According to LC-ωPBE, spinel ZnGa2O4 (Fd-3m) (on the r2SCAN structure) has a calculated bandgap energy of 9.8 eV. At the G₀W₀@r2SCAN level, BiO$_{12}$P$_{3}$Pb$_{3}$ (Cc, No. 9) (geometry: r2SCAN) shows a calculated bandgap energy of 6.0 eV. At the vdW-DF2 level, antifluorite Li$_{2}$Se (Fm$\bar{3}$m, No. 225) shows a calculated bandgap energy of 3.2 eV. At the HSE06, corrected for spin-orbit coupling level, Ag$_{2}$O$_{4}$W (Pnn2, No. 34) shows a calculated bandgap energy of 3.3 eV. Experiment gives it an optical gap of 3.22 eV (at an unstated temperature, on a commercial sample). At the optB88-vdW level, BaMn$_{2}$Sb$_{2}$ (I4/mmm, No. 139) shows a calculated bandgap energy of 0.2 eV. Measurements on it find a band gap of 0.41 eV (tetragonal ThCr2Si2-type, four-probe electrical resistivity). According to HSE06 hybrid DFT, ZnWO4 (P2/c) has a calculated bandgap energy of 4.5 eV. At the mBJ level, gamma-N$_{4}$Sn$_{3}$ (geometry: r2SCAN) shows a calculated bandgap energy of 1.5 eV. Measurements on it find a band gap of 1.6 eV (powder, soft X-ray absorption and emission spectroscopy). According to r2SCAN meta-GGA, tetragonal ADA (AsH$_{6}$NO$_{4}$) has a calculated bandgap energy of 5.0 eV. According to G₀W₀@r2SCAN+U with spin-orbit coupling, MnPSe3 (R-3) (on the r2SCAN+rVV10 structure) has a calculated bandgap energy of 2.9 eV. In the lab, it shows a band gap of 2.5 eV. At the r2SCAN0 level, wurtz-kesterite Li$_{2}$Se$_{4}$SnZn shows a calculated bandgap energy of 3.6 eV. As measured, Li2Se4SnZn (Pc) has a band gap of 2.0 eV (monoclinic). According to HISS, T′-neodymium cuprate (DFT+U geometry obtained with the r2SCAN functional) (remark: 4f levels left out) has a calculated bandgap energy of 3.3 eV. At the HSE06 hybrid DFT level, scheelite-type CaMoO$_{4}$ (I4$_{1}$/a, No. 88) shows a calculated bandgap energy of 5.1 eV. Experiment gives it a band gap of 3.87 eV (powder, optical band gap).